Computed values

Crystal	Symmetry	Theory	Shear elastic modulus [GPa]	Modulus of elasticity [GPa]	expt.
Lu3B5O12	Pmna	r2SCAN	124	310	-
Li2InGa2Si2As	P3m1	r²SCAN+rVV10	47	113	-
MnAl2GeO6	R3	r²SCAN+U	115	294	-
AgAl2SbTe2	I-4m2	r²SCAN+rVV10	20	53	-
barium calcium zinc telluride BaCaZnTe3	Pnma	r2SCAN	17	42	-
Cs5SnAs2P	P2_1/c	r²SCAN+rVV10	10	24	-
Y4BiTiTe4	I4/m	r2SCAN	28	74	-
NaSc2PS2	R-3m	r²SCAN+rVV10	44	109	-
Ti-Nb-V-Zn compound Ti2Nb2V3Zn5	P-6m2	PBEsol	68	177	-
calcium platinum zinc phosphide Ca2PtZn2P3	P6_3/mmc	r2SCAN	44	113	-
strontium tantalum oxide SrTa4O11	P6_322	r2SCAN	37	103	-
LiMo3N4	Pc	r2SCAN	180	442	-
KZn4As2P	R-3m	r²SCAN+rVV10	32	80	-
orthorhombic-I HfO2	Pbca	r2SCAN	124	317	HfO2 (P21/c): shear modulus = 109.2 GPa (powder, sonic resonance at room temperature); HfO2 (monoclinic, P21/c): Young's modulus = 240 GPa (298 K)
aluminum titanium nitride AlTiN2	P4/mmm	r²SCAN+rVV10	206	498	Ti0.5Al0.5N (alloy): Young's modulus = 450 GPa (film, approximate, sputtered coating, residual stress -1.5 GPa)
CuMgPt2O6	Cmmm	r²SCAN+U	61	167	-